With DFT (LDA), we obtain for orthorhombic In2ClI (Amm2) (under uniaxial strain of -1.5% in the [010] direction) an average volume per atom of 30 Å³ per atom.

Calculations on w-boron nitride (P63mc) with PET-OMAD-S (machine-learned potential) yield an average volume per atom of 6 Å³ per atom. Measurements on BN (F-43m) find a volume of 5.91 Å³/atom (diffraction).

Calculations on monoclinic Al5In3P2Bi2Sb4 (Cm) with PET-OMat-S (machine-learned potential) yield an average volume per atom of 31 Å³ per atom.

Calculations on tetragonal Ga4Al2P3Sb3 (P-4m2) with DFT-PBE yield an average volume per atom of 25 Å³ per atom.

Calculations on monoclinic Ge3Cl8 (P21/c) with rev-vdW-DF2 yield an average volume per atom of 24 Å³ per atom.

Calculations on orthorhombic MgZn2O3 (Cmc21) (under uniaxial strain of -2% in the [010] direction) with SevenNet-0 (machine-learned potential) yield an average volume per atom of 12 Å³ per atom.

Calculations on HfMoN2 (P-3m1) with PET-OMat-S (machine-learned potential) yield an average volume per atom of 11 Å³ per atom.

Calculations on zinc-blende gallium nitride with DFT (r2SCAN) yield an average volume per atom of 12 Å³ per atom. In the lab, GaN (P63mc) shows a volume of 11.52 Å³/atom (diffraction).

With DFT-PBEsol, we obtain for HfZrNb4 (F-43m) an average volume per atom of 19 Å³ per atom.

With DFT (LDA), we obtain for triclinic YSc2GaN4 (P1) an average volume per atom of 12 Å³ per atom.

With PBE+U, we obtain for Rb2Cr2Sb2O7 (C2/m) an average volume per atom of 21 Å³ per atom.

With PBE+U, we obtain for orthorhombic Rb2Fe6O7 (Pnnm) an average volume per atom of 15 Å³ per atom.

Calculations on monoclinic LuAlS3 (C2/m) with DFT-PBE yield an average volume per atom of 21 Å³ per atom.

Calculations on rock-salt sodium iodide (at a pressure of 1 GPa) with DFT (r2SCAN) yield an average volume per atom of 32 Å³ per atom. In experiments on NaI (Fm-3m) at ambient pressure, the volume is 33.90 Å³/atom (diffraction).

Calculations on cubic Mn3SnC (Pm-3m) ((111) in-plane biaxial strain of -2.4%) with DFT-PBEsol yield an average volume per atom of 11 Å³ per atom.

Calculations on AgBi3 (Pm-3m) with DFT-PBE yield an average volume per atom of 29 Å³ per atom.

With DFT-PBEsol, we obtain for Au6CdZrSe6 (R3) an average volume per atom of 24 Å³ per atom.

With DFT-PBE, we obtain for B1 hafnium nitride an average volume per atom of 12 Å³ per atom. In experiments on it, the volume is 11.53 Å³/atom (diffraction).

With DFT-PBEsol, we obtain for orthorhombic trinickel boride (Ni3B) (Pnma) (at a pressure of 12 GPa) an average volume per atom of 9 Å³ per atom. Measurements on Ni3B (Pnma) at ambient pressure find a volume of 9.48 Å³/atom (293 K, diffraction).

Calculations on rhombohedral PbSb2Te4 (R-3m) with DFT (LDA) yield an average volume per atom of 32 Å³ per atom.

Calculations on Cr2W3N5 (P-6m2) with PET-OMat-S (machine-learned potential) yield an average volume per atom of 10 Å³ per atom.

With DFT-PBEsol, we obtain for L12 Pt3Fe (Pm-3m) (remark: not the ground state) an average volume per atom of 14 Å³ per atom. Experimentally, it has a volume of 14.42 Å³/atom (diffraction).

With DFT-PBE, we obtain for trigonal MgCd2S2Se (P3m1) (at a pressure of 2 GPa) an average volume per atom of 25 Å³ per atom.

With DFT-PBE, we obtain for Ga2Al3Sb5 (Cm) an average volume per atom of 30 Å³ per atom.